orthorhombic titanium hafnium molybdenum carbide (TiHfMoC3) (#44) was studied in PET-OMAD-S (machine-learned potential), where its atomic volume equals 10.7 Å³/atom.
Within PBEsol, rhombohedral SrCaPBr (#160) is found to have an atomic volume of 28.5 Å³/atom.
Within PBEsol, rhombohedral rubidium silver fluoride (RbAgF2) (#166) is found to have an atomic volume of 24.9 Å³/atom.
Within HSE06, orthorhombic W2IrCuAl2 intermetallic (#22) is found to have an atomic volume of 14.9 Å³/atom.
orthorhombic Bi2SiO5 (#36) (-2% uniaxial strain along [100]) was studied in PET-OMAD-S+D3(BJ) (machine-learned potential), where its atomic volume equals 13.3 Å³/atom.
Within HSEsol, cubic barium scandium ruthenium oxide (Ba2ScRuO6) (#225) (remark: not the ground state) is found to have an atomic volume of 13.0 Å³/atom.
In experiments on LiCa4B3N6 (Im-3m), the volume is 12.86 Å³/atom (diffraction). cubic LiCa4B3N6 (#229) was studied in LDA, where its atomic volume equals 12.0 Å³/atom.
monoclinic ordered Mg0.75Zn0.25O (#12) (at 1.5 GPa) was studied in PET-OMat-S (machine-learned potential), where its atomic volume equals 9.7 Å³/atom.
tetragonal lead zinc telluride (Pb3Zn2Te5) (#119) was studied in PET-MAD-S 1.6 (machine-learned potential), where its atomic volume equals 38.8 Å³/atom.
Experiment gives InNbO4 (P2/c) a volume of 11.96 Å³/atom (diffraction). tetragonal indium niobium oxide (InNbO4) (#119) was studied in PBEsol, where its atomic volume equals 13.8 Å³/atom.
Within r2SCAN, orthorhombic In2Al2NP3 (#38) (-4.5% biaxial strain in the (001) plane) is found to have an atomic volume of 19.2 Å³/atom.
Within SevenNet-l3i5 (machine-learned potential), monoclinic Lu2Sc2N2O3 (#8) is found to have an atomic volume of 13.7 Å³/atom.
Experiment gives GaAs (F-43m) a volume of 22.59 Å³/atom (diffraction). Within GFN1-xTB (tight binding), tetragonal gallium arsenide (GaAs) (#136) is found to have an atomic volume of 25.4 Å³/atom.
rhombohedral lanthanum yttrium oxide (LaYO3) (#148) was studied in r2SCAN, where its atomic volume equals 16.0 Å³/atom.
Within PET-OMat-S (machine-learned potential), tetragonal ordered CuAl0.75Ga0.25Ge (#107) is found to have an atomic volume of 16.0 Å³/atom.
Within LDA, Ca2PdPt (Fm-3m) is found to have an atomic volume of 19.5 Å³/atom.
orthorhombic Cu2CdHfSe2Te2 (#42) was studied in r²SCAN+D3(BJ), where its atomic volume equals 26.6 Å³/atom.
trigonal ZrSnSSe3 (#156) was studied in r²SCAN+D3(BJ), where its atomic volume equals 25.2 Å³/atom.
monoclinic strontium tin lead oxide (Sr4SnPbO8) (#12) was studied in r2SCAN, where its atomic volume equals 15.5 Å³/atom.
Within BLYP, monoclinic niobium phosphide (NbP2) (#12) (+1% biaxial strain in the (001) plane) is found to have an atomic volume of 17.4 Å³/atom.
Within HSE06, cubic Mg6ZnGa intermetallic (#200) is found to have an atomic volume of 20.6 Å³/atom.
Cs2Na2Mg4As3P (I4mm) (at 4 GPa) was studied in r2SCAN, where its atomic volume equals 25.1 Å³/atom.
Within r2SCAN, tetragonal Ga2AlP2Sb (#119) is found to have an atomic volume of 22.9 Å³/atom.
monoclinic ordered Mo0.75W0.25O3 (#8) (at 2 GPa) was studied in r2SCAN, where its atomic volume equals 13.9 Å³/atom.